{"formula": "Ba2Ti2SiO8", "sg": "Pna21", "xc": "r2SCAN", "net magnetic moment μ [Bohr magnetons per atom]": 0.00}
{"formula": "OsSi4P4", "sg": "P1", "xc": "r2SCAN", "volume per atom [Å³/atom]": 16.9}
{"formula": "ZrNaS2", "sg": "R-3m", "xc": "r2SCAN", "net magnetic moment μ [Bohr magnetons per atom]": 0.00}
{"formula": "Cs2Sn2O3", "sg": "I4/mmm", "xc": "r2SCAN+rVV10", "net magnetic moment μ [Bohr magnetons per atom]": 0.00}
{"formula": "YPdSn", "sg": "Pnma", "xc": "a learned potential, Reuss's bound at 300 K, on a structure that the potential relaxed and DFT didn't", "MLIP-predicted bulk modulus (Reuss average) at 300 K [GPa]": 100.6}
{"formula": "SnTe", "sg": "P63/mmc", "xc": "r2SCAN+rVV10", "formation energy [eV per atom]": -0.25, "experiment": "SnTe (cubic, Fm-3m): formation enthalpy -61.1 kJ/mol"}
{"formula": "Ag3LiTe2", "sg": "Pc", "xc": "r2SCAN", "volume per atom [Å³/atom]": 22.6}
{"formula": "BiSrK", "sg": "P4/nmm", "xc": "r2SCAN, of the electrons alone, at long wavelengths", "birefringence magnitude": 0.203, "refraction index": 2.469}
{"formula": "VBaO3F", "sg": "Pnma", "xc": "HSE06", "calculated direct band gap [eV]": 4.48}
{"formula": "CaLi2As2", "sg": "I4/mmm", "xc": "r2SCAN", "density [g/cm^3]": 3.54, "E_compound − E_competing phases [meV per atom]": 25, "energy of cohesion [eV per atom]": 3.14, "DOS(EF) [per eV per atom]": 0.09}
{"formula": "indium oxyhydroxide", "sg": "Pmn21", "xc": "r2SCAN", "static dielectric constant ε0": 10.4}
{"formula": "CdAgRbS2", "sg": "P21/c", "xc": "r2SCAN+rVV10", "density [g/cm^3]": 5.04, "E_compound − E_competing phases [meV per atom]": 14, "energy of cohesion [eV per atom]": 3.10}
{"formula": "Ni2K3P2", "sg": "C2/m", "xc": "r2SCAN+rVV10", "ratio of the largest to the intermediate principal plasma frequency": 11.2}
{"formula": "K2Zr(PO4)2", "sg": "P-3", "xc": "r2SCAN", "volume per atom [Å³/atom]": 16.1}
{"formula": "TaBa2O3N", "sg": "Immm", "case": "carriers: electrons, per-atom: 0.1", "xc": "r2SCAN", "r2SCAN-calculated critical temperature for superconductivity at an electron doping level of 0.1 per atom [K]": 0.7, "Tc (anisotropic, r2SCAN, 0.1 e⁻/atom doping) [K]": 0.9, "r2SCAN electron-phonon coupling constant λ at a doping of 0.1 electrons per atom": 0.38, "logarithmic average phonon frequency ω_log at a doping of 0.1 electrons per atom in r2SCAN [meV]": 24.3}
{"formula": "ZnKP", "sg": "P63/mmc", "xc": "r2SCAN", "density [g/cm^3]": 3.10, "E_compound − E_competing phases [meV per atom]": -106, "energy of cohesion [eV per atom]": 2.50}
{"formula": "AlCdBO4", "sg": "I-4", "xc": "r2SCAN", "E_compound − E_competing phases [meV per atom]": 15}
{"formula": "Ta2B2O11C2", "sg": "Cm", "xc": "r2SCAN+rVV10", "remark": "without LO-TO splitting", "highest optical phonon frequency at Γ [1/cm]": 1741}
{"formula": "L10 CdPt", "xc": "r2SCAN", "α_sol (flat surface) [%]": 35, "localized surface plasmon resonance quality factor −ε1/ε2 at 633 nm": 0.39, "reflectivity R(λ = 633 nm) [%]": 60, "luminous transmittance in daylight (10 nm film) [%]": 31}
{"formula": "CaLa2S4", "sg": "Cc", "xc": "r2SCAN+rVV10", "formation energy [eV per atom]": -2.51}
{"formula": "BaSbF", "sg": "Imm2", "xc": "rev-vdW-DF2", "density [g/cm^3]": 5.35, "E_compound − E_competing phases [meV per atom]": 65, "DOS(EF) [per eV per atom]": 0.18}
{"formula": "cesium oxide", "sg": "P-3m1", "xc": "r2SCAN+rVV10", "volume per atom [Å³/atom]": 32.4, "experiment": "Cs2O (R-3m): volume 33.10 Å³/atom (diffraction)"}
{"formula": "antimony selenobromide", "sg": "Pnma", "xc": "optB86b-vdW", "density [g/cm^3]": 5.40, "E_compound − E_competing phases [meV per atom]": -40, "experiment": "density 5.57 g/cm³ (298 K, X-ray)"}
{"formula": "BiCO2I3", "sg": "P4mm", "xc": "r2SCAN+D4", "volume per atom [Å³/atom]": 34.8}